compound & symmetry & case & method & result & measured \\
\hline
Cr3BeSiB4 & Imm2 & - & isotropic Eliashberg theory in r²SCAN & superconducting critical temperature T$_c$ (isotropic Migdal–Eliashberg, r2SCAN) 0.7 K & - \\
Li$_2$Sc$_2$HfC$_2$O$_2$ & R$\bar{3}$m & - & r2SCAN meta-GGA & compression modulus 156 GPa & - \\
Be2SiO4 & I-42d & temperature: 300 & r2SCAN meta-GGA & r2SCAN BTE lattice thermal conductivity along c at room temperature 84.32 W/m-K & - \\
MgZnTe2 & R3m & - & HSE06 hybrid DFT & calculated minimum direct band gap 2.34 eV; calculated fundamental gap including spin–orbit effects 2.04 eV & - \\
D03-ordered Fe$_3$Al & - & double counting: fixed, bands: r2scan, kelvin: 600 & r²SCAN+DMFT at 600 K with a fixed double counting & resistivity change with the assumed scattering rate scaled by 0.1 8 %; DMFT power factor in the paramagnetic state at 600 K 3.4 μW/(cm K²); paramagnetic DMFT electronic thermal conductivity at 600 K 7.0 W/m-K & - \\
CaMnO$_3$ & Pnma & - & r²SCAN+U & ΔE$_f$ -2.54 eV atom⁻¹ & formation enthalpy = -1238 kJ/mol (powder) \\
CaCuO$_3$ & Pnma & - & r2SCAN meta-GGA & mass density 4.81 g/cm³; energy relative to competing phases 164 meV per atom; cohesive energy 4.43 eV atom⁻¹; density of states at the Fermi energy 0.50 per eV per atom & - \\
La3CrS6 & Pnnm & - & HSE06 hybrid DFT & calculated minimum direct band gap 1.18 eV & - \\
Ni$_4$SiB(102) & P4/nbm & spin-unpolarized & r2SCAN meta-GGA & specific surface energy 2.21 J/m^2 & - \\
Pd$_3$TeO$_6$ & R$\bar{3}$ & - & r2SCAN meta-GGA & compression modulus 175 GPa & - \\
NiMn$_5$N$_5$ & C2/m & - & r2SCAN meta-GGA & largest site-resolved magnetic moment 3.35 Bohr magnetons; magnetisation μ$_{0M}$ 0.34 T; absolute spin polarisation at the Fermi level 6 %; energy change from FM to the most stable non-FM ordering -217 meV per magnetic atom & - \\
YAlGe & Cmcm & - & r2SCAN meta-GGA & compression modulus 88 GPa & - \\
MgCdSb$_4$ & F222 & temperature: 600, bands: hse06, doping: 19 & r²SCAN's bands fitted to HSE06's (with spin-orbit coupling) & bandgap of the input band structure (HSE06 with spin-orbit coupling, negative if the bands overlap) 0.93 eV & - \\
RbFe$_3$Te$_3$(10$\bar{1}$) & P2$_1$/m & - & r2SCAN meta-GGA & specific surface energy 0.19 J/m^2 & - \\
Cu$_3$TaSe$_4$ & P$\bar{4}$3m & - & B3LYP, of the electrons alone, at long wavelengths & birefringence 0.000; optical index n 2.317 & - \\
LiZnInAsP & P3m1 & - & HSE06 hybrid DFT & assured n-type complexity factor calculated with the HSE06 hybrid functional 0.9; assured electron density-of-states effective mass (HSE06) 0.12 m0; min[E$_{CB2}$(k) − E$_{CB1}$(k)] for k near the CBM (HSE06, up to 5 eV) 0.73 eV; average effective mass of the heavier carrier (HSE06) 0.47 m0 & - \\